Calculated properties

Task: estimate the DFT (LDA) result for InScY$_{2}$N$_{4}$ (space group No. 123).
Answer: lowest optical-branch frequency at the BZ center (negative for an imaginary mode) -173.9 cm⁻¹

Task: estimate the MEAM (force field) result for MnFeNi10 (space group C2/m).
Answer: bulk modulus B 182 GPa

Q: What does TASK give for Sn3O4 (space group P21/c)?
A: The calculated band-gap energy is 2.89 eV.
In the lab, Sn3O4 (P21/c) shows a band gap of 2.46 eV (powder, nanostructure, UV-vis diffuse reflectance).

Task: estimate the rev-vdW-DF2 result for AlB2-type HfB$_{2}$ (space group No. 191) (+1.5% uniaxial strain along [11-20]).
Answer: atomic volume 10.0 Å3/atom
In the lab, unstrained HfB2 (P6/mmm) shows a volume of 9.90 Å³/atom (diffraction).